Computed values

trigonal AlAgSeS (#156) was studied in HSE06 (remark: without LO-TO splitting), where its highest Γ-point phonon frequency equals 451 cm-1.

tetragonal ordered Cd₀.₅Zn₀.₅Te (#115) was studied in MACE-MPA-0 (machine-learned potential) (remark: without LO-TO splitting), where its highest Γ-point phonon frequency equals 170 cm-1.

Within PBEsol, orthorhombic ScZnRhO₄ (#74) (-0.75% biaxial strain in the (100) plane) (remark: without LO-TO splitting) is found to have a highest Γ-point phonon frequency of 642 cm-1.

Within HSE06, Gd3AlC (Pm-3m) (remark: without LO-TO splitting) is found to have a highest Γ-point phonon frequency of 262 cm-1.

monoclinic PbMgZn₂Se₂Te₂ (#8) was studied in PBEsol (remark: without LO-TO splitting), where its highest Γ-point phonon frequency equals 247 cm-1.

Within r²SCAN, monoclinic Cd₂HfO₄ (#12) (remark: without LO-TO splitting) is found to have a highest Γ-point phonon frequency of 680 cm-1.

Within PBEsol0, ThOsH6 (R-3m) (at 6 GPa) (remark: without LO-TO splitting) is found to have a highest Γ-point phonon frequency of 2169 cm-1.

Within r2SCAN+D3(BJ), Li2HOCl (P4mm) (remark: without LO-TO splitting) is found to have a highest Γ-point phonon frequency of 3779 cm-1.

Within rVV10, trigonal Hf₂ZrSeTe₅ (#156) (at 6 GPa) (remark: without LO-TO splitting) is found to have a highest Γ-point phonon frequency of 237 cm-1.

Within PBEsol, monoclinic Zr₆Al₂GaC₃ (#12) (-2% biaxial strain in the (001) plane) (remark: without LO-TO splitting) is found to have a highest Γ-point phonon frequency of 619 cm-1.

Within r²SCAN, tetragonal Ag₂CdO₄ (#88) (remark: without LO-TO splitting) is found to have a highest Γ-point phonon frequency of 612 cm-1.

Within r²SCAN, orthorhombic RbSc₂Br₇ (#65) (remark: without LO-TO splitting) is found to have a highest Γ-point phonon frequency of 208 cm-1.

Within PBEsol, tetragonal ScRhAu₂ (#123) (+1.5% uniaxial strain along [110]) (remark: without LO-TO splitting) is found to have a highest Γ-point phonon frequency of 229 cm-1.

Within PBEsol, orthorhombic SrSbNO₂ (#46) (remark: without LO-TO splitting) is found to have a highest Γ-point phonon frequency of 843 cm-1.

Within PET-MAD-S 1.6+D3(BJ) (machine-learned potential), rhombohedral Cu₂SnBr₆ (#148) (at 8 GPa) (remark: without LO-TO splitting) is found to have a highest Γ-point phonon frequency of 233 cm-1.

InAl3Se4 (P63mc) (on the lattice of InAl3Te4) was studied in PET-MAD-S 1.6+D3(BJ) (machine-learned potential) (remark: without LO-TO splitting), where its highest Γ-point phonon frequency equals 427 cm-1.

tetragonal Bi₂O₂Se (#139) (+3% biaxial strain in the (100) plane, other dimensions held) was studied in r²SCAN (remark: without LO-TO splitting), where its highest Γ-point phonon frequency equals 406 cm-1.

Within r²SCAN, CaPb2SnTe4 (P4/mmm) (+2.4% biaxial strain in the (001) plane) (remark: without LO-TO splitting) is found to have a highest Γ-point phonon frequency of 153 cm-1.

rhombohedral RhNiSi₄ (#166) was studied in PET-OMat-S (machine-learned potential) (remark: without LO-TO splitting), where its highest Γ-point phonon frequency equals 372 cm-1.

GaAs (+2.25% shear strain between [001] and [110]) was studied in AM05 (remark: without LO-TO splitting), where its highest Γ-point phonon frequency equals 269 cm-1. Measurements on unstrained GaAs (F-43m) find a highest zone-centre phonon of 269.1 cm⁻¹ (polycrystal, 295 K, micro-Raman).

tetragonal CuInSn (#131) was studied in PBEsol (remark: without LO-TO splitting), where its highest Γ-point phonon frequency equals 170 cm-1.

orthorhombic SnS (#62) was studied in PET-MAD-S 1.6 (machine-learned potential) (remark: without LO-TO splitting), where its highest Γ-point phonon frequency equals 278 cm-1.

Within MACE-MPA-0 (machine-learned potential), tetragonal KAlS₂ (#119) (remark: without LO-TO splitting) is found to have a highest Γ-point phonon frequency of 457 cm-1.

Within PBEsol, CdMgTe2 (Pmm2) (remark: without LO-TO splitting) is found to have a highest Γ-point phonon frequency of 277 cm-1.